With PET-MAD-S 1.6 (machine-learned potential), we obtain for Ag2LaPtGa (space group I4mm) a cell volume per atom of 20.6 Å³ per atom.
Calculations on Ti2NbZn (space group Cmmm) with HSE06 yield a cell volume per atom of 16.6 Å³ per atom.
With PET-OMat-S (machine-learned potential), we obtain for YRh2PtB (space group P4/mmm) a cell volume per atom of 15.2 Å³ per atom.
With HSE06, we obtain for LaCo2B2 (space group I4/mmm) ((001) biaxial strain, ε = -1%) a cell volume per atom of 12.9 Å³ per atom.
Calculations on Sr2In2PAs (space group P-6m2) with HSE06 yield a cell volume per atom of 28.8 Å³ per atom.
Calculations on PtCuAl (space group Imm2) with PET-OMat-S (machine-learned potential) yield a cell volume per atom of 13.8 Å³ per atom.
Calculations on AlSbO4 (space group Cmmm) with SevenNet-l3i5 (machine-learned potential) yield a cell volume per atom of 10.5 Å³ per atom.
With PBEsol, we obtain for BaVF6 (space group R-3m) a cell volume per atom of 13.9 Å³ per atom.
With LDA, we obtain for AlInN2 (space group P-4m2) a cell volume per atom of 12.4 Å³ per atom.
Calculations on HgSb2Se2Cl2 (space group C2/m) ((001) biaxial strain, ε = +1.6%) with PBEsol yield a cell volume per atom of 27.7 Å³ per atom.
Calculations on delafossite ScCuO2 (space group R-3m) (-2.4% axial strain in the [1-100] direction) with rVV10 yield a cell volume per atom of 13.0 Å³ per atom. As measured, unstrained ScCuO2 (R-3m) has a volume of 12.75 Å³/atom (diffraction).
Calculations on CaScCu2Pb2 (space group P-3m1) with r2SCAN-L yield a cell volume per atom of 22.3 Å³ per atom.
Calculations on MgBiO3 (space group R-3) ((10-10) biaxial strain, ε = -1%) with LDA yield a cell volume per atom of 13.3 Å³ per atom.
With HSE06, we obtain for PdAuIn2 (space group P-3m1) (-3% biaxial strain in the (0001) plane) a cell volume per atom of 21.1 Å³ per atom.
With MS1, we obtain for InBNP (space group P3m1) (under 2.5 GPa pressure) a cell volume per atom of 13.7 Å³ per atom.
With PBEsol, we obtain for InPbSb (space group P63mc) a cell volume per atom of 30.5 Å³ per atom.
With r2SCAN, we obtain for Na2CdGeS4 (space group I-4) a cell volume per atom of 24.9 Å³ per atom.
With TPSS, we obtain for Zr2N (space group R-3m) a cell volume per atom of 16.3 Å³ per atom.
Calculations on Li3RhO4 (space group Cmmm) with HSE06 (remark: not the ground state) yield a cell volume per atom of 8.7 Å³ per atom.
With PET-OMat-S (machine-learned potential), we obtain for NaPSe3 (space group C2/m) a cell volume per atom of 27.7 Å³ per atom.
With PET-MAD-S 1.6 (machine-learned potential), we obtain for ZrAl2Si2 (space group P-3m1) a cell volume per atom of 18.2 Å³ per atom.
Calculations on SrAl2P2 (space group R-3m) with r2SCAN+SOC yield a cell volume per atom of 22.8 Å³ per atom.
Calculations on SnGeMnTe4 (space group Cm) with MACE-MPA-0 (machine-learned potential) yield a cell volume per atom of 29.2 Å³ per atom.
With HSEsol, we obtain for Mg3ZnCd (space group Imm2) (under 2 GPa pressure) a cell volume per atom of 19.9 Å³ per atom.
With mBEEF, we obtain for Cd3SnTe4 (space group I-42m) a cell volume per atom of 38.1 Å³ per atom.
With PBEsol, we obtain for Zn3Ga3SbAs2S3 (space group Cm) a cell volume per atom of 22.0 Å³ per atom.
With PET-OMAD-S (machine-learned potential), we obtain for K3LaY2Te6 (space group C2/m) a cell volume per atom of 35.4 Å³ per atom.
With r2SCAN, we obtain for Cu2SnS3 (space group Cc) a cell volume per atom of 20.0 Å³ per atom. Experiment gives it a volume of 20.06 Å³/atom (293 K, diffraction).
With r2SCAN, we obtain for Na2MgC2O6 (space group R-3m) a cell volume per atom of 10.5 Å³ per atom. Experimentally, Na2MgC2O6 (R-3) has a volume of 10.54 Å³/atom (diffraction).
With PBEsol+D3(BJ), we obtain for CaMgSe2 (space group R-3m) a cell volume per atom of 21.8 Å³ per atom.
Calculations on K2PbSb2 (space group Ibam) with vdW-DF2 yield a cell volume per atom of 45.1 Å³ per atom.
Calculations on Cu2MnSnOSe3 (space group Cm) with r2SCAN yield a cell volume per atom of 20.4 Å³ per atom.